Computed values

With DFT-PBEsol, we obtain for LaAuN (space group P4/nmm) (remark: without LO-TO splitting) a highest Γ-point phonon frequency of 432 cm-1.

With DFT (r2SCAN), we obtain for Ti2BiNaO6 (space group Pmm2) a cell volume per atom of 12 Å³ per atom.

Calculations on ordered TiTaSi0.25Ge0.75 (space group Amm2) (+2.4% biaxial (100) strain at constant perpendicular cell length) with HSE03 yield a computed electronic band gap of 0.0 eV.

With DFT (LDA), we obtain for InAl2NSb2 (space group Cm) a heat of formation of -0.3 eV atom⁻¹.

With DFT (r2SCAN), we obtain for CdAg2GeSe2Te2 (space group C2) (-1% uniaxial strain parallel to [010]) a strain-induced change in total energy of 0.218 meV per atom and a uniaxial stress (tension positive) of -0.236 GPa.

With hybrid DFT (HSE06), we obtain for Al6Zr2Y (space group P6/mmm) an electronic density of states near the Fermi level (within about 0.2 eV) of 0.281 states/eV per atom, a Hill-averaged shear modulus GH of 81.08 GPa, a polycrystalline Young's modulus (Hill) of 192.6 GPa, an elastic tensor component C11 of 213.4 GPa, an elastic tensor component C12 of 53.08 GPa and an elastic tensor component C13 of 56.47 GPa.

Calculations on AlCoIrZr (space group F-43m) with DFT-PBEsol (remark: without LO-TO splitting) yield a highest Γ-point phonon frequency of 287 cm-1.

Calculations on Cd2Ru (space group I4/mcm) (fixed RuSn2 cell) with DFT-PBEsol yield a product of resistivity and electron mean free path in the ab plane of 10.09 10⁻¹⁶ Ω m² and a ρλ along the c-axis of 13.33 10⁻¹⁶ Ω m².

Calculations on Sc2S2Se (space group Immm) (+2% uniaxial strain parallel to [001]) with DFT (r2SCAN) yield a strain-induced change in total energy of 1.828 meV per atom and a uniaxial stress (tension positive) of 1.394 GPa.

Calculations on ordered LuCl1.5I1.5 (space group P-6) (fixed La2Cl3I3 cell) with DFT-PBEsol (remark: without LO-TO splitting) yield a highest Γ-point phonon frequency of 216 cm-1.

Calculations on MgCaSr2O4 (space group Cmmm) with RPA@r2SCAN yield a heat of formation of -2.9 eV atom⁻¹.

Calculations on TiSn (space group Pnma) with hybrid DFT (HSE06) yield a cell volume per atom of 20 Å³ per atom.

Calculations on ordered Cs0.5K1.5AgSb (space group Pm) with DFT (r2SCAN) yield a cell volume per atom of 36 Å³ per atom.

With DFT-PBEsol, we obtain for Ca2AgBr5 (space group C2/c) an effective mass of electrons of 0.31 m_0.

With HSEsol, we obtain for AlGa2P2Sb (space group I-4m2) (1.5 GPa) a computed electronic band gap of 1.3 eV.

With DFT-PBEsol, we obtain for CuInTe2 (space group I-42d) (-1% biaxial strain in the (110) plane) a strain-induced change in total energy of 1.673 meV per atom and an average of the two in-plane principal stresses (tension taken as positive) of -0.915 GPa.

Calculations on CoMoNb2 (space group P4/mmm) (+3.6% uniaxial strain parallel to [001]) with DFT (r2SCAN) yield a cell volume per atom of 16 Å³ per atom.

Calculations on C54 TiGe2 (space group Fddd) (+1% biaxial strain in the (001) plane, other dimensions held) with hybrid DFT (HSE06) yield an electronic density of states near the Fermi level (within about 0.2 eV) of 0.272 states/eV per atom, a strain-induced change in total energy of 2.216 meV per atom and an average of the two in-plane principal stresses (tension taken as positive) of 2.314 GPa.

Calculations on LuOsH6 (space group R-3m) with HISS yield a computed electronic band gap of 0.0 eV.

With DFT (r2SCAN), we obtain for Co3Ba2S5 (space group Cmmm) (remark: not the ground state) a heat of formation of -1.0 eV atom⁻¹.

Calculations on Ca4TeSF4 (space group C2/m) with r2SCAN+D3(BJ)-ATM (remark: doubtful) yield a mh* (harmonic average over directions) of 0.661 m_0.

Calculations on Hf2SnC MAX phase (space group P63/mmc) with SevenNet-0 (machine-learned potential) (remark: without LO-TO splitting) yield a highest Γ-point phonon frequency of 445 cm-1.

Calculations on Rh2SrB2N (space group I4/mmm) with DFT (r2SCAN) yield a ρλ along the c-axis of 74.97 10⁻¹⁶ Ω m².

Calculations on LiGeTaO5 (space group C2/c) with r2SCAN+D3(BJ)-ATM yield a mean electronic dielectric constant ε∞ of 3.821 and a mean long-wavelength refractive index of 1.955.

Calculations on Y2CoPtC (space group P4/mmm) with PET-OMat-S (machine-learned potential) yield a heat of formation of -0.7 eV atom⁻¹.

With hybrid DFT (HSE06), we obtain for ScTa2Al4 (space group I4/mmm) a bulk modulus of 133 GPa.

With DFT (r2SCAN), we obtain for B2AsP (space group P-4m2) (SL with (m, n) = (2, 2)) (remark: doubtful) a mean electronic dielectric constant ε∞ of 9.036 and a mean long-wavelength refractive index of 3.006.

With DFT-PBEsol, we obtain for FeCo2Ga (space group Fm-3m) (-0.75% uniaxial strain along [111]) a cell volume per atom of 11 Å³ per atom. When unstrained FeCo2Ga (Fm-3m) is measured, the volume is 11.80 Å³/atom (diffraction).

Calculations on GaAl3N2As2 (space group P3m1) with hybrid DFT (HSE06) yield a softest optical mode frequency at q = 0 (negative if unstable) of 59.75 cm-1.

With MS2, we obtain for AuBC4N4 (space group P-43m) (remark: doubtful) a mh* (harmonic average over directions) of 3.326 m_0.

With r2SCAN-L, we obtain for TiPbO3 (space group P2_1/m) ((100) biaxial strain, ε = +3%) a cell volume per atom of 16 Å³ per atom. When unstrained TiPbO3 (P4mm) is measured, the volume is 12.62 Å³/atom (298 K, diffraction).

With SevenNet-l3i5 (machine-learned potential), we obtain for Al3Cu3Rh2 (space group P-62m) a bulk modulus of 134 GPa.